compound; symmetry; system; theory; remark; result; lab value
HgMg₂S₂Te; #156; +1% uniaxial deformation along [0001]; DFT-PBEsol; -; theoretical band gap 0.00 eV; -
hexagonal Lu₂O₃; -; -; DFT-PBEsol; -; volume 12.6 Å³/atom; Lu2O3 (I213): volume 14.02 Å³/atom (diffraction)
C₁₄H₄S₁₂; #2; +1.2% (010) biaxial strain; r2SCAN+D3(BJ); -; "lattice constant a 6.220 Å; lattice constant b 6.348 Å; lattice constant c 12.48 Å; density 2.005 g/cm³; mean distance to the nearest neighbour 1.438 Å; shortest distance from H to its first shell of neighbours 1.084 Å"; -
C₇H₅As; #7; -; optB88-vdW; doubtful; hole mass (harmonic mean over directions) 2.120 m_e; -
SrMg₃PbN₄; #1; P1 ordered phase, 46% dissimilar pairs; DFT (r2SCAN); -; volume 14.7 Å³/atom; -
3R-WS2; R3m; -; PET-MAD-S 1.6+D3(BJ) (machine-learned potential); -; volume 17.9 Å³/atom; volume 17.74 Å³/atom (diffraction)
Ta₄TiAl₃; #69; -; SevenNet-l3i5 (machine-learned potential); -; bulk modulus 161 GPa; -
LiSc₂Ni; #123; -; AM05; -; "density of states within about 0.2 eV of the Fermi level 0.847 states/eV per atom; mean Fermi velocity 2.955 10⁵ m/s"; -
PtCu3; Pm-3m; -; r2SCAN-L; -; theoretical band gap 0.00 eV; band gap 0 eV (ordered L1_2, metallic, no gap)
TiWNiAl₅; #3; -; DFT-PBEsol; -; volume 14.5 Å³/atom; -
rhombohedral As₂Te₃; -; +0.8% uniaxial deformation along [0001]; DFT (LDA); -; volume 27.3 Å³/atom; unstrained As2Te3 (C2/m): volume 28.25 Å³/atom (diffraction)
Co₅Cu; #10; +1.5% (010) biaxial strain; DFT-PBEsol; doubtful; energy relative to the unstrained cell 5.931 meV/atom; -
Zr₃AlC; #221; -1% (001) biaxial strain; N12; -; volume 17.6 Å³/atom; -
Cr₃Al₄; #139; -2.4% (001) biaxial strain; SCAN; -; "density of states within about 0.2 eV of the Fermi level 0.322 states/eV per atom; spin polarisation near the Fermi level -12.85 %; largest spin moment on one atom 2.293 μB; energy relative to the unstrained cell 13.24 meV/atom; mean in-plane stress, positive in tension -6.876 GPa"; -
Nb₂WMo₄; #42; -; PET-OMAD-S (machine-learned potential); -; volume 15.9 Å³/atom; -
211 MAX phase Nb₂AlC; -; -; MS-PBEl; -; density of states within about 0.2 eV of the Fermi level 0.384 states/eV per atom; -
TaCo₂; #227; cell parameters taken from PuCo₂; DFT-PBEsol; -; lowest optical phonon at the zone centre (negative if imaginary) -64.76 cm⁻¹; -
NiPd₅Si₃; #119; uniaxial [100] strain of -1.5%, laterally clamped; hybrid DFT (HSE06); -; theoretical band gap 0.00 eV; -
MnInAl₂; #139; -; HSE12s; -; theoretical band gap 0.00 eV; -
ordered Al₀.₅Ga₀.₅; #166; -1% (0001) biaxial strain; DFT-PBEsol; -; theoretical band gap 0.00 eV; -
In₂AlN₂As; #156; -; PET-OMat-S (machine-learned potential); -; volume 18.0 Å³/atom; -
WC-type MoC; -; -; DFT-PBEsol; -; elastic Debye temperature 818.0 K; MoC (phase not stated): Debye temperature 620 K
Sr2CuCrO3S; Pmmn; spins parallel; PBEsol+U; -; net moment 0.38 μB/atom; -
Mn₂Hf₂CSi₂; #139; opposite spins on successive (001) layers; hybrid DFT (HSE06); doubtful: it includes the strain energy of another functional's geometry; energy relative to the ferromagnetic start -9.50 meV per Mn atom; -
Sc₄Bi₂SeS; #119; -; OFR2; -; density of states within about 0.2 eV of the Fermi level 0.534 states/eV per atom; -
Cs2AgAuTe2; P-6m2; -; LDA+SOC; -; lowest optical phonon at the zone centre (negative if imaginary) 33.76 cm⁻¹; -
AgSbS; #62; -; SG4; -; volume 25.9 Å³/atom; -
Ce2PdIn8; P4/mmm; +3% uniaxial strain along [100], other dimensions held; DFT-PBEsol; -; theoretical band gap 0.00 eV; unstrained Ce2PdIn8 (P4/mmm): band gap 0 eV (a metal, no gap)
MoRu; Pm-3m; -; DFT (LDA); -; net moment 0.00 μB/atom; -
Cd₂Al; #71; -; DFT (r2SCAN); -; "transverse speed of sound in a polycrystal 1.239 km/s; elastic Debye temperature 153.5 K"; -
perovskite LaNiO₃; #167; +1.5% (0001) biaxial strain; r2SCAN+SOC; -; "density of states within about 0.2 eV of the Fermi level 0.318 states/eV per atom; energy relative to the unstrained cell 4.948 meV/atom; mean in-plane stress, positive in tension 4.701 GPa"; -
Ga₂Al₆N₄Sb₃As; #8; uniaxial [010] strain of +4.5%, laterally clamped; DFT-PBEsol; -; "density of states within about 0.4 eV of the Fermi level 0.207 states/eV per atom; uniaxial stress, positive in tension 4.357 GPa"; -